At the PBE0 level, γ-GaSe (space group R3m) (+0.8% uniaxial strain along [11-20]) shows a theoretical band gap of 2.44 eV. When unstrained GaSe (R3m) is measured, the band gap is 2.01 eV (295 K, photoluminescence peak).
According to WC, BaSrCl4 (space group P4/mmm) (remark: doubtful: it includes the strain energy of another functional's geometry) has an energy of mixing from SrCl2 and BaCl2 in the Fm-3m structure of 7.186 meV/atom.
At the r2SCAN level, Zr2CO (space group R3m) (on the lattice of Ti2CO) shows a phonon-limited resistivity at 300 K of 13.0 μΩ cm.
At the LDA level, CaCu2As2 (space group I4/mmm) (remark: doubtful: it includes the strain energy of another functional's geometry) shows an energy of formation of -0.50 eV/atom.
According to PET-MAD-S 1.6 (machine-learned potential), Cd5ZnSSe5 (space group R3) (remark: without LO-TO splitting) has a top optical phonon of 268 cm-1.
At the AM05 level, Zr3Ti6CN2 (space group C2/m) shows a volume of 15.0 Å³/atom.
According to HSE06, Cs2LiInCl6 (space group P-3m1) (+0.75% uniaxial strain along [1-100]) (remark: without LO-TO splitting) has a top optical phonon of 325 cm-1. Experimentally, unstrained Cs2LiInCl6 (R-3m) has a highest zone-centre phonon of 321 cm⁻¹ (powder, Raman).
According to AM05, Sr2CdSb2 (space group Cmc21) (-0.5% uniaxial strain along [001]) has an energy relative to the unstrained cell of 0.087 meV/atom and a uniaxial stress, positive in tension of -0.112 GPa.
At the r2SCAN level, Pb4O2SBr2 (space group C2/m) shows an energy of formation of -1.17 eV/atom.
At the r²SCAN+SOC level, ScCuOS (space group P4/nmm) (at 5 GPa) shows a volume of 13.0 Å³/atom.
At the LDA level, K2PtP2 (space group Cmcm) shows a volume of 24.1 Å³/atom.
At the RPA@r²SCAN level, TaAgAl (space group Imma) shows an energy of formation of 0.02 eV/atom.